DFT results

LDA predicts that ordered Mg0.5Zn0.5O (#166) (remark: doubtful: it includes the strain energy of another functional's geometry) has a formation energy of -2.3 eV per atom.
MACE-MPA-0 (machine-learned potential) predicts that potassium lithium oxide (KLiO) (#194) has a formation energy of -1.4 eV per atom.
HSE predicts that yttrium scandium indium nitride (YSc6InN8) (#25) has a theoretical band gap of 1.3 eV.
PBE+D2 gives molybdenum silicide (MoSi2) (#225) a volume of 16 Å³ per atom. As measured, MoSi2 (I4/mmm) has a volume of 13.42 Å³/atom (diffraction).
SCAN predicts that ordered SnZr0.5Ti0.5O3 (#123) has a hole mass (harmonic mean over directions) of 0.372 m_e.
LDA gives the Ni-Cu-In compound Ni2CuIn3 (#65) a density of states within about 0.2 eV of the Fermi level of 0.414 states/eV per atom.
r²SCAN gives the Cu-In compound CuIn2 (#164) (under 4 GPa pressure) a lowest optical phonon at the zone centre (negative if imaginary) of 63.38 cm⁻¹.
GGA-PBEsol gives TaW3O8 (Pmmm) (-0.75% biaxial strain in the (100) plane) a density of states within about 0.4 eV of the Fermi level of 0.384 states/eV per atom, an energy relative to the unstrained cell of 2.632 meV/atom and a mean in-plane stress, positive in tension of -4.878 GPa.